Simulation summary

[PBE] IrCu4Zn intermetallic [Cmmm, no. 65]: crystallographic density D_x = 11.13 g/cm³, decomposition energy (negative if stable) = 38 meV/atom, atomisation energy per atom = 3.78 eV atom⁻¹, DOS at E_F = 0.41 per eV per atom
[VASP (PBEsol) with Borisov's relation] Ag(0.14% Cu) with Σ5(310) grain boundaries and 40 nm grain size: activation energy Q_GB for silver self-diffusion at the as-annealed coverage = 0.331 eV, grain-interior solute concentration = 0.122 at%, segregation energy E_seg = -0.227 eV
[HSE06] lithium calcium sulfide Li2Ca3S4 [P63mc, no. 186]: calculated energy gap = 3.79 eV
[an optimally tuned hybrid with spin-orbit coupling] AsO25Ta9 [I-4, no. 82]: calculated energy gap = 4.95 eV
[r2SCAN+rVV10] BBa3O3P [P63/mmc, no. 194]: crystallographic density D_x = 4.73 g/cm³, decomposition energy (negative if stable) = -35 meV/atom, atomisation energy per atom = 5.68 eV atom⁻¹
[r2SCAN] calcium gallium aluminum oxide CaGaAlO4 [P21/m, no. 11]: volume per atom = 11.3 Å³/atom
[r2SCAN] Ba2Y2Pd3Pt intermetallic [Pmm2, no. 25]: net magnetization = 0.00 Bohr magnetons per atom
[r2SCAN+rVV10] hafnium tin boride Hf3SnB [Pm-3m, no. 221]: volume per atom = 18.9 Å³/atom
[our DFT code (r2SCAN)] GaAs–GaP alloy (5% GaP) with carbon doping of 10^16 cm⁻³, grown at 700 °C (anion share 0.89, hydrogen pressure 10^−2 bar) and post-annealed at 500 °C: log10 of the free hole concentration p in cm⁻³ = 15.99, acceptor level above the valence band maximum = 0.0211 eV, base-10 logarithm of the compensating charge per cubic centimeter = 14.29, chemical-potential supersaturation = 1.16 eV
[HSE06] α-AlH3, hydrogen self-interstitial (H_i): HSE06 defect acceptor level above the VBM = 3.44 eV
[PET-OMat, on slabs that it relaxed and DFT didn't] barium cerium nitride BaCeN2 [P4/nmm, no. 129]: average surface energy of the equilibrium crystal shape from slabs relaxed only with a machine-learning potential = 0.54 J/m², A_hkl/A_total of the dominant {hkl} form in the Wulff construction (MLIP-only slab relaxation) = 61 %, flatness of the Wulff construction from ML-relaxed slabs without DFT relaxation = 1, elongation of the equilibrium crystal shape from slabs relaxed only with a machine-learning interatomic potential = 1.08, Wulff shape sphericity from slabs relaxed only with a machine-learned potential = 0.92
[PBE] NbSeS [P63/mmc]: volume per atom = 24.6 Å³/atom
[VASP (PBEsol with hybrid band edges)] WS2–MoS2 alloy (5% MoS2) doped with Nb to 10^20.6 cm⁻³ and grown at 900 °C at anion share 0.7: log10 of the free hole concentration p in cm⁻³ = 20.60, chemical-potential supersaturation = 0.219 eV
[PBE] Ba3LaBi2 intermetallic [Immm, no. 71], (101) slab: surface formation energy = 0.47 J/m²
[our DFT code (PBEsol)] Si: silicon with 1 B and 2 Zn added, and 1 Si removed, in charge state +1, structure 699dfa: energy difference ΔE with respect to the starting configuration = -0.17 eV
[PBE] Os [P63/mmc], (0001) surface: surface formation energy = 3.00 J/m²
[band alignment in G0W0 (on r2SCAN's bands)] tetragonal PbTiO3 [P4mm], (100) surface: IP (G0W0) = 6.12 eV, G0W0 electron affinity of the most stable surface = 2.71 eV [experimental value: PbTiO3 (P4mm): ionisation energy 6.9 eV (valence band maximum relative to vacuum)]
[our DFT code (r2SCAN)] 4H-SiC crystal grown in hydrogen (10^0 bar, 1700 °C, anion share 1) with Al incorporated at 10^19 cm⁻³ (remark: hydrogen from H2 or its compound with the anion, whichever gives it the lower chemical potential): log10 of the free hole concentration p in cm⁻³ = 18.25, acceptor level above the valence band maximum = 0.160 eV, log₁₀(solubility/cm⁻³) = 20.18, chemical-potential supersaturation = -0.900 eV
[PBE] Ni3S2 [R32], (21-31) surface, no spin: surface formation energy = 0.83 J/m²
[VASP (PBEsol with hybrid band edges)] ZnTe, doped with 10^15.2 cm⁻³ Li, grown at 800 °C with anion share 1 and 10^−1 bar of hydrogen, annealed at 500 °C: log₁₀(solubility/cm⁻³) = 20.68, chemical-potential supersaturation = -1.21 eV
[HSE06 defect energies in mass action] GaSe containing 10^17.3 Cd atoms/cm³, grown at 800 °C and anion richness 1 (0 = anion-poor, 1 = anion-rich): log10 of the free hole concentration p in cm⁻³ = 15.97, base-10 logarithm of the compensating charge per cubic centimeter = 14.53
[r2SCAN] yttrium palladium antimonide YPd2Sb [Fm-3m, no. 225], (110) slab: work function Φ = 3.45 eV
[r2SCAN] cerium hafnium nitride CeHfN2 [R-3m, no. 166]: volume per atom = 13.5 Å³/atom
[HSE06] thallium copper beryllium selenide TlCuBeSe2 [Cccm, no. 66]: calculated smallest direct band-gap energy E_g,dir = 1.56 eV
[HSE06] magnesium tin iodide MgSnI4 [P-3m1, no. 164]: calculated energy gap = 2.73 eV
[r2SCAN] CaO7P2Zn [C2, no. 5]: crystallographic density D_x = 3.62 g/cm³, atomisation energy per atom = 5.32 eV atom⁻¹
[r2SCAN] osmium platinum silicide OsPtSi [Pnma, no. 62], (111) slab: work function Φ = 5.10 eV
[r2SCAN+rVV10] monoclinic Cl6Na3Y [P21/c, no. 14]: crystallographic density D_x = 2.53 g/cm³, decomposition energy (negative if stable) = 5 meV/atom, atomisation energy per atom = 3.93 eV atom⁻¹
[HSE06] Sr3Sn4Se7 [P1]: calculated smallest direct band-gap energy E_g,dir = 1.21 eV
[r2SCAN] antifluorite BBe2: net magnetization = 0.00 Bohr magnetons per atom
[r2SCAN] Heusler Co2SnTi: enthalpy of formation = -0.37 eV atom⁻¹ [experimental value: formation enthalpy -154 kJ/mol (powder, 298 K, high-temperature direct synthesis calorimetry)]
[PBE] rocksalt CTh [Fm-3m, no. 225]: crystallographic density D_x = 10.59 g/cm³, decomposition energy (negative if stable) = 7 meV/atom, atomisation energy per atom = 7.35 eV atom⁻¹, DOS at E_F = 0.50 per eV per atom [experimental value: density 10.64 g/cm³ (X-ray density), cohesive energy 1435 kJ/mol (heats of formation)]